First-principles data

crystal  symmetry  system  theory  remark  result  measured
TaMo2  Fmmm  (110) surface, 3.9 Å slab  AM05  -  density of states within about 0.2 eV of the Fermi level 1.282 states/eV per atom  -
cubic TaC  -  (001) surface, 11.2 Å slab  PBE  -  density of states within about 0.2 eV of the Fermi level 0.333 states/eV per atom  -
WMo2  Cmcm  -  r²SCAN  -  density of states within about 0.2 eV of the Fermi level 0.498 states/eV per atom  -
TaB  -  (110) surface slab, approx. thickness 11 Å, Hf instead of the outermost Ta  LDA  -  density of states within about 0.2 eV of the Fermi level 0.468 states/eV per atom  -
Pb  -  (001) surface slab, approx. thickness 7 Å, Bi instead of the outermost Pb  PBE  -  density of states within about 0.2 eV of the Fermi level 0.628 states/eV per atom  -
Nb2WMo  Cmm2  (010) surface, 6.9 Å slab  PBE  -  density of states within about 0.2 eV of the Fermi level 1.109 states/eV per atom  -
Zr2NbCN2  Imm2  -  LDA  -  density of states within about 0.2 eV of the Fermi level 0.335 states/eV per atom  -
SnGe  R-3m  -  r²SCAN  doubtful  density of states within about 0.2 eV of the Fermi level 0.030 states/eV per atom  -
Co2B  I4/mcm  -  LDA  -  density of states within about 0.2 eV of the Fermi level 1.059 states/eV per atom; spin polarisation near the Fermi level -52.29 %; largest spin moment on one atom 1.040 μB  ordered moment = 0.8 μB (tetragonal CuAl2-type, for Co)
CoAg  R-3m  (10-10) surface, 4.7 Å slab  r²SCAN  -  density of states within about 0.2 eV of the Fermi level 0.602 states/eV per atom; spin polarisation near the Fermi level -50.65 %; largest spin moment on one atom 2.061 μB  -
TiGeSi  F222  (110) surface, 6.3 Å slab  r²SCAN  -  density of states within about 0.2 eV of the Fermi level 0.426 states/eV per atom  -
SrCuP  P63/mmc  -  r²SCAN  doubtful  density of states within about 0.2 eV of the Fermi level 0.045 states/eV per atom  -